DFT results

Q: What does GGA-PBEsol give for Ag2SiSeTe2 (Cmc21) (-1.6% biaxial strain in the (100) plane)?
A: The hole mass (harmonic mean over directions) is 0.496 m_e, the energy relative to the unstrained cell is 2.998 meV/atom and the mean in-plane stress, positive in tension is -1.067 GPa.

Task: estimate the SevenNet-l3i5 (machine-learned potential) result for CoPt3Ni4 (C2/m).
Answer: energy of formation 0.00 eV/atom

Task: estimate the PBEsol+SOC result for U3O8 (Cmmm) (started as C222).
Answer: energy relative to the Cmmm structure 0.00 meV/atom

Q: What does SevenNet-l3i5+D3(BJ) (machine-learned potential) give for C2H8CdI2N4S2 (P21/c)?
A: The volume is 15.2 Å³/atom.
When it is measured, the volume is 15.94 Å³/atom (293 K, diffraction).

Q: What does PBEsol+DMFT give for Fe3Mn2Pt4Ag3 (P2/m, No. 10)?
A: The computed band gap is 0.00 eV.

Q: What does vdW-DF give for SrCd5Bi4 (P-3m1, No. 164) (+0.5% strain applied along the [11-20] axis)?
A: The computed band gap is 0.00 eV.

Task: estimate the optB88-vdW result for Na2MnS2 (Ibam, No. 72) (at the lattice parameters of Na2CoS2).
Answer: net moment 0.97 μB/atom

Q: What does HSE06 give for Ac2SeTeH2 (P-3m1, No. 164)?
A: The volume is 23.5 Å³/atom.